First-principles data

crystal  symmetry  system  functional  result  observed
AlZnBO4  I-4, No. 82  -  r2SCAN  lattice parameter a 4.498 angstrom; length of lattice vector c 6.993 angstrom; calculated density 3.925 g/cm3; mean nearest-neighbour distance 1.589 angstrom; shortest center-to-vertex distance in the B coordination polyhedron 1.474 angstrom; maximum first-shell bond length around boron 1.474 angstrom  -
AlB2N3  Imm2  -1.5% uniaxial strain along [010]  r2SCAN  lattice parameter a 2.723 angstrom; b-axis length 8.053 angstrom; length of lattice vector c 3.939 angstrom; calculated density 3.484 g/cm3; mean nearest-neighbour distance 1.605 angstrom; shortest center-to-vertex distance in the Al coordination polyhedron 1.817 angstrom  -
YAg2Zn2  I4/mmm  +1.2% biaxial strain in the (110) plane  r2SCAN  lattice parameter a 4.106 angstrom; length of lattice vector c 11.55 angstrom; calculated density 7.428 g/cm3; mean nearest-neighbour distance 2.660 angstrom; shortest center-to-vertex distance in the Ag coordination polyhedron 2.643 angstrom; maximum first-shell bond length around silver 2.934 angstrom  -
AgSbSe3  Cmcm, No. 63  -  r2SCAN  lattice parameter a 4.034 angstrom; b-axis length 14.28 angstrom; length of lattice vector c 8.756 angstrom; calculated density 6.145 g/cm3; mean nearest-neighbour distance 2.577 angstrom; mean nearest-neighbour distance of Se 2.483 angstrom  -
iron germanide Fe5Ge  C2/m, No. 12  -  PBEsol  lattice parameter a 6.885 angstrom; b-axis length 3.975 angstrom; length of lattice vector c 4.878 angstrom; calculated density 8.754 g/cm3; mean nearest-neighbour distance 2.412 angstrom; Ge–neighbour distance averaged over the 8 closest atoms 2.445 angstrom  -
B2 barium telluride  -  under 1.5 GPa  r2SCAN  lattice parameter a 4.185 angstrom; calculated density 6.000 g/cm3; mean nearest-neighbour distance 3.625 angstrom; shortest center-to-vertex distance in the Te coordination polyhedron 3.625 angstrom; maximum first-shell bond length around tellurium 3.625 angstrom; volumetric strain -3.925 %  BaTe (Fm-3m) at ambient pressure: density = 5.13 g/cm³ (298 K)
Ge2N2O  Imm2  -0.8% biaxial strain in the (001) plane  r2SCAN  lattice parameter a 3.046 angstrom; b-axis length 9.157 angstrom; length of lattice vector c 4.905 angstrom; calculated density 4.595 g/cm3; mean nearest-neighbour distance 1.786 angstrom; shortest center-to-vertex distance in the Ge coordination polyhedron 1.761 angstrom  -
ordered Cd0.2Zn0.8S0.6Se0.4  R3m, No. 160  -  r2SCAN  lattice parameter a 3.933 angstrom; length of lattice vector c 48.98 angstrom; calculated density 4.768 g/cm3; mean nearest-neighbour distance 2.388 angstrom  -
BaSrMgAs2  Cmc21  at 0.5 GPa  r2SCAN  lattice parameter a 4.530 angstrom; b-axis length 17.51 angstrom; length of lattice vector c 7.615 angstrom; calculated density 4.388 g/cm3; mean nearest-neighbour distance 2.891 angstrom; shortest center-to-vertex distance in the Sr coordination polyhedron 3.058 angstrom  -
V-Pd compound V5Pd  Cmmm, No. 65  under 1.5 GPa  r2SCAN  lattice parameter a 4.365 angstrom; b-axis length 12.25 angstrom; length of lattice vector c 2.992 angstrom; calculated density 7.497 g/cm3; mean nearest-neighbour distance 2.493 angstrom; shortest center-to-vertex distance in the Pd coordination polyhedron 2.631 angstrom  -
KBiO2  C2/c  +1% biaxial strain in the (010) plane  r2SCAN  lattice parameter a 7.933 angstrom; b-axis length 7.874 angstrom; length of lattice vector c 6.026 angstrom; calculated density 6.030 g/cm3; mean nearest-neighbour distance 2.249 angstrom; shortest center-to-vertex distance in the Bi coordination polyhedron 2.088 angstrom  KBiO2 (C2/c): a = 7.831, b = 7.909, c = 5.969 Å (single crystal, single-crystal diffraction, on the paper's own axes)
Ti-Rh compound Ti5Rh3  P4/mmm, No. 123  -  r2SCAN  lattice parameter a 3.071 angstrom; length of lattice vector c 12.83 angstrom; calculated density 7.523 g/cm3; mean nearest-neighbour distance 2.675 angstrom  -